How well do first-principles methods describe C18H24N2O4 (P-1)?

Volume. Measurements give 9.02 Å³/atom (93 K, diffraction). Calculations give 8.517 Å³/atom with r2SCAN+D3(BJ), 8.631 Å³/atom with HSE06+D3, 8.499 Å³/atom with rVV10, 8.632 Å³/atom with PET-MAD-S 1.6+D3(BJ) (machine-learned potential) and 8.5 Å³/atom with r2SCAN+rVV10.